Simulation summary

Task: estimate the HSE06 hybrid DFT result for rhombohedral BrO3Rb (R3m).
Answer: computed band gap 5.4 eV

Q: What does DFT (PBEsol) give for fcc Ir (Fm-3m)?
A: The electron-phonon coupling constant λ is 0.393 and the electrons' mean free path at 300 K is 9.255 nm.
Experimentally, it has an electron–phonon coupling constant of 0.35 (fcc).

Q: What does MACE-MPA-0+D3(BJ) (machine-learned potential) give for Cu2Sc2SeSTe2 (C2)?
A: The volume is 21 Å³ per atom.

Q: What does TASK give for MgIn2Se4 (I-42m) (+0.8% biaxial strain in the (110) plane)?
A: The computed smallest direct gap is 2.319 eV.

Task: estimate the PBEsol+DMFT result for tetragonal InNb3Zn2 (P4/mmm).
Answer: computed band gap 0.0 eV

Q: What does DFT-LDA give for Mg4STe3 (Pmn21)?
A: The formation energy is -1.0 eV per atom.

Q: What does r2SCAN meta-GGA give for monoclinic Cd2ClI2MgP (Pm)?
A: The lowest optical phonon at the zone centre (negative if imaginary) is 27.97 cm⁻¹, the mean electronic relative permittivity is 4.413 and the long-wavelength refractive index (mean over directions) is 2.101.

Task: estimate the DFT (PBEsol) result for A-type O3Y2 (P-3m1) (uniaxial strain ε = +2.25% along [1-100]).
Answer: energy relative to the unstrained cell 1.567 meV/atom and uniaxial stress, positive in tension 1.579 GPa

Task: estimate the DFT (PBEsol) result for orthorhombic PdPtSi2Ti2 (Pmn21) (remark: without LO-TO splitting).
Answer: highest zone-center phonon 434 cm⁻¹

Q: What does HSE06 hybrid DFT give for monoclinic Ca3O6W (P21/c) (under biaxial strain of +2.4% in the (100) plane, other dimensions fixed)?
A: The mean distance to the nearest neighbour is 2.053 Å, the shortest distance from Ca to its first shell of neighbours is 2.323 Å and the longest distance from Ca to its first shell of neighbours is 2.806 Å.

Task: estimate the r²SCAN+SOC result for tetragonal O2Pb (I41/amd) ((100)-plane biaxial strain: +3%).
Answer: density of states within about 0.2 eV of the Fermi level 0.627 states/eV per atom

Q: What does HSE06 hybrid DFT give for orthorhombic BrCl5CsTiTl (Imm2)?
A: The computed smallest direct gap is 3.176 eV.

Task: estimate the HSE06 hybrid DFT result for tetragonal GeNi2SbY (I4mm).
Answer: computed band gap 0.0 eV

Task: estimate the r2SCAN meta-GGA result for hexagonal Ir3Ru3W2 (P-6m2).
Answer: resistivity from phonons at 300 K (in the basal plane) 10.84 μΩ cm, resistivity from phonons at 300 K (along c) 10.78 μΩ cm, electron-phonon coupling constant λ 0.245 and electrons' mean free path at 300 K 14.78 nm

Task: estimate the r2SCAN meta-GGA result for monoclinic Ag3As11 (Cm).
Answer: formation energy 0.0 eV per atom

Q: What does DFT (PBEsol) give for tetragonal Hf2MnRh (P4/mmm) (uniaxial strain ε = +0.8% along [110])?
A: The computed band gap is 0.0 eV.

Q: What does HSE06 hybrid DFT give for hexagonal CSbV2 (P63/mmc)?
A: The lowest optical phonon at the zone centre (negative if imaginary) is 67.44 cm⁻¹.

Task: estimate the MACE-MPA-0 (machine-learned potential) result for monoclinic CsH2RbS2 (Pm).
Answer: formation energy -0.8 eV per atom

Task: estimate the DFT-LDA result for tetragonal BaMoO4.
Answer: formation energy -2.9 eV per atom
Experimentally, it has a formation enthalpy of -1550 kJ/mol (scheelite, tetragonal, powder, 298.15 K, solution calorimetry).

Task: estimate the PET-MAD-S 1.6 (machine-learned potential) result for orthorhombic C3Pb3Si2 (Fmm2).
Answer: volume 20 Å³ per atom

Q: What does r2SCAN meta-GGA give for trigonal Al3As2Ga3P4 (P3m1)?
A: The formation energy is -0.6 eV per atom.

Task: estimate the PET-OMat-S (machine-learned potential) result for tetragonal CuNi2Pb (I4/mmm).
Answer: elastic constant C44 44.63 GPa, Poisson's ratio (Hill average) 0.383, longitudinal speed of sound in a polycrystal 3.871 km/s, transverse speed of sound in a polycrystal 1.683 km/s and elastic Debye temperature 234.0 K

Task: estimate the r²SCAN+rVV10 result for hexagonal PbSeSnTe (P63mc).
Answer: volume 38 Å³ per atom

Task: estimate the PET-MAD-S 1.6 (machine-learned potential) result for rhombohedral Cd2Pb2S3Se (R-3m) (+2.4% shear, axes [1-100] and [0001]).
Answer: lowest optical phonon at the zone centre (negative if imaginary) 41.74 cm⁻¹

Q: What does r²SCAN+D3(BJ)-ATM give for monoclinic AsNSr6 (C2/m) (uniaxial strain ε = -2% along [100])?
A: The volume is 39 Å³ per atom.

Q: What does LAK give for cubic Cd3Se4Sn (Pm-3m)?
A: The volume is 25 Å³ per atom.

Q: What does PET-OMat-S (machine-learned potential) give for TaNb4VC3 (P3m1) (remark: without LO-TO splitting)?
A: The highest zone-center phonon is 631 cm⁻¹.

Q: What does DFT (PBEsol) give for tetragonal OScSe2Y (P4/nmm)?
A: The formation energy is -2.4 eV per atom.

Q: What does r2SCAN meta-GGA give for Al2In2GaN5 (R-3m)?
A: The computed smallest direct gap is 2.257 eV.

Q: What does rSCAN give for tetragonal AlGa2NP2 (I-4m2)?
A: The electron effective mass is 0.20 electron masses.

Q: What does r2SCAN meta-GGA give for orthorhombic Mo4TaW (Cmmm) (under biaxial strain of -3% in the (010) plane, other dimensions fixed) (remark: without LO-TO splitting)?
A: The highest zone-center phonon is 304 cm⁻¹.

Q: What does evGW0@r²SCAN give for 4H-S2Sn ((0001)-plane biaxial strain: +3%)?
A: The computed band gap is 2.1 eV.
Experimentally, unstrained S2Sn (4-layer polytype, P63mc) has a band gap of 2.22 eV (optical absorption).